When Mn2FeCo in Pmm2 is calculated with DFT (LDA) (remark: doubtful), the atomic volume is 9.8 Å³ per atom.
When the silver cobalt oxide Ag5CoO4 in Pmn2_1, #31 is calculated with DFT (r2SCAN), the net spin moment is 0.00 Bohr magnetons per atom.
We ran PET-MAD-S 1.6 (machine-learned potential) on CaSnH4 in P-6m2 (remark: doubtful: it relaxed to a cell whose proportions differ from the given one's by over 8%) and found that its E_f is 0.07 eV atom⁻¹.
When sodium ferrite in C2/m, #12 ((100) biaxial strain, ε = -1%) is calculated with SevenNet-0+D3(BJ) (machine-learned potential), the strain-induced change in total energy is 1.439 meV/atom and the average in-plane stress (σxx + σyy)/2 (tensile > 0) is -2.169 GPa.
When the indium aluminum arsenide In2AlAs3 in Pm, #6 (+1.2% [100] uniaxial strain) is calculated with DFT (PBE), the calculated Eg (direct) is 0.201 eV.
We ran MACE-MPA-0 (machine-learned potential) on ordered CaS0.5Te0.5 in P-6m2, #187 and found that its atomic volume is 34.6 Å³ per atom.
We ran hybrid DFT (HSE06) on a sheet of CrOCl and found that its largest local magnetic moment (spin contribution) is 2.916 μ_B.
When ordered Si0.5Ge0.5 in P3m1, #156 (at 1 gigapascals) is calculated with GFN1-xTB (tight binding) (remark: without LO-TO splitting), the highest phonon wavenumber at q = 0 (without LO–TO splitting) is 448 cm-1. Measurements on Si0.5Ge0.5 (diamond-type random alloy, Fd-3m) find a highest zone-centre phonon of 490 cm⁻¹ (film, 300 K, Raman scattering).
When Au2In3Sn intermetallic in R-3m, #166 (ordered, space group R-3m, 25% unlike pairs) is calculated with revPBE (remark: doubtful: it includes the strain energy of another functional's geometry), the energy relative to the ordered R3m structure is 2.729 meV/atom.
We ran DFT (PBEsol) on ordered Hf0.25Zr0.25Ti0.5O2 in P-4m2, #115 ((110) biaxial strain, ε = -0.8%) and found that its strain along the (110) plane normal is 0.953 %.
We ran DFT (LDA) on AgAuNi4Sn4 intermetallic in Pm, #6 and found that its shortest center-to-vertex distance in the Ni coordination polyhedron is 2.462 Å and its longest center-to-vertex distance in the Ni coordination polyhedron is 2.779 Å.
We ran DFT (PBE) on NiAg in R-3m and found that its calculated VBM–CBM gap is 0.00 eV.